DFT results

At the PBEsol level, dolomite CaMgC2O6 [R-3] shows an average volume per atom of 11 Å3/atom. Experiment gives it a volume of 10.67 Å³/atom (diffraction).

At the PBE+D3 level, zinc-blende AlAs [F-43m] (+1.6% biaxial strain in the (111) plane) shows an average volume per atom of 24 Å3/atom. In the lab, unstrained AlAs (F-43m) shows a volume of 22.67 Å³/atom (diffraction).

At the PET-OMAD-S (machine-learned potential) level, Ni2 Si2 Y1 [I4/mmm] shows an average volume per atom of 15 Å3/atom. As measured, it has a volume of 14.97 Å³/atom (diffraction).

According to PBEsol, ordered Mg0.5Zn0.5O [R3m] has an average volume per atom of 12 Å3/atom.

According to PBEsol, Heusler ZrPd2Al has an average volume per atom of 16 Å3/atom.

According to PBE, AlB2-type TiB2 [P6/mmm] has an average volume per atom of 9 Å3/atom. In experiments on it, the volume is 8.59 Å³/atom (diffraction).

At the GFN1-xTB (tight binding) level, C1 N3 Nb1 Ti3 [P4mm] shows an average volume per atom of 9 Å3/atom.

At the PBE level, rock-salt ZrN ((001) biaxial strain, ε = +1.2%) shows an average volume per atom of 12 Å3/atom. In the lab, unstrained ZrN (Fm-3m) shows a volume of 11.99 Å³/atom (diffraction).

According to PBEsol, B2 IrAl [Pm-3m] ((001) biaxial strain, ε = -0.5%) has an average volume per atom of 13 Å3/atom.

At the vdW-DF-cx level, L12 TiPd3 [Pm-3m] (-1.6% uniaxial strain along [001]) shows an average volume per atom of 14 Å3/atom. Measurements on unstrained TiPd3 (Pm-3m) find a volume of 13.94 Å³/atom (diffraction).

According to PBEsol, α-Cr (P = 8 GPa) has an average volume per atom of 11 Å3/atom. In experiments on Cr (Im-3m) at ambient pressure, the volume is 11.99 Å³/atom (diffraction).

At the PBE level, NbIrCo2 [P4/mmm] shows an average volume per atom of 13 Å3/atom.

According to EAM (force field), Na [C2/m] (remark: doubtful: it relaxed to a cell whose proportions differ from the given one's by over 8%) has an average volume per atom of 41 Å3/atom. In experiments on Na (Im-3m), the volume is 37.98 Å³/atom (78 K, diffraction).

At the PBEsol level, ordered InSb0.75As0.25 [P-43m] shows an average volume per atom of 33 Å3/atom.

According to MS2, Li3Sb [Fm-3m] (-0.8% biaxial strain in the (001) plane) has an average volume per atom of 17 Å3/atom. In the lab, unstrained Li3Sb (Fm-3m) shows a volume of 17.64 Å³/atom (diffraction).

At the PBEsol level, Ta1 V1 [Pm-3m] shows an average volume per atom of 15 Å3/atom.

According to r²SCAN, rhombohedral NaN3 has an average volume per atom of 14 Å3/atom.

At the r²SCAN level, Ag1 Co2 Ta1 [P4/mmm] shows an average volume per atom of 13 Å3/atom.

At the PBE level, ordered PtGe0.5Si0.5 [P4/mmm] shows an average volume per atom of 16 Å3/atom.

At the EAM (force field) level, C15 ZrMo2 ((001) biaxial strain, ε = +2.4%) shows an average volume per atom of 19 Å3/atom. Experimentally, unstrained ZrMo2 (Fd-3m) has a volume of 17.92 Å³/atom (diffraction).

At the PET-OMAD-S (machine-learned potential) level, GeSi7 [P-4m2] shows an average volume per atom of 20 Å3/atom.

According to PBEsol, fergusonite LaNbO4 [C2/c] (P = 4 GPa) has an average volume per atom of 13 Å3/atom. In the lab, LaNbO4 (C2/c) at ambient pressure shows a volume of 13.95 Å³/atom (diffraction).

At the PET-OMat-S (machine-learned potential) level, α-Zr [P63/mmc] shows an average volume per atom of 23 Å3/atom. Measurements on it find a volume of 23.28 Å³/atom (diffraction).

According to PET-OMAD-S (machine-learned potential), Heusler YAg2In has an average volume per atom of 20 Å3/atom. In experiments on it, the volume is 20.66 Å³/atom (diffraction).

At the r²SCAN level, C1 V1 Zr1 [R3m] shows an average volume per atom of 14 Å3/atom.

According to PBE, antifluorite Li2Se has an average volume per atom of 18 Å3/atom. Experiment gives it a volume of 18.05 Å³/atom (diffraction).

According to PBEsol, rock-salt CaSe has an average volume per atom of 25 Å3/atom.

According to GFN1-xTB (tight binding), face-centered cubic Pd (P = 8 GPa) has an average volume per atom of 15 Å3/atom. In the lab, Pd (Fm-3m) at ambient pressure shows a volume of 14.75 Å³/atom (diffraction).

At the PET-OMat-S (machine-learned potential) level, Ge1 Si3 V1 W1 [P4mm] shows an average volume per atom of 14 Å3/atom.

According to PBE+D4, LiMg2Ag3 [P-3m1] has an average volume per atom of 17 Å3/atom.

According to GFN1-xTB (tight binding), cubic AlP has an average volume per atom of 21 Å3/atom.

According to PBEsol, ordered In0.5Ga0.5N [R3m] (uniaxial strain ∥ [0001]: +2.4%) has an average volume per atom of 14 Å3/atom.